In experiments on HgLi3 (Fm-3m), the volume is 17.65 Å³/atom (diffraction).
Q: What does DFT-PBE give for HgLi$_{3}$ [I4/mmm, no. 139]?
A: The volume is 17.4 Å³/atom.

Q: What does DFT-r2SCAN give for BiCuSeO [P4/nmm, no. 129]?
A: The volume is 17.3 Å³/atom.

Task: estimate the PET-OMat-S (machine-learned potential) result for Cr$_{3}$Fe$_{3}$Ni$_{2}$C$_{2}$ [P$\bar{4}$m2, no. 115] (+0.8% [110] uniaxial strain).
Answer: volume 10.6 Å³/atom

Q: What does DFT-PBEsol give for MnFeNi$_{2}$ [Cmmm, no. 65]?
A: The volume is 10.8 Å³/atom.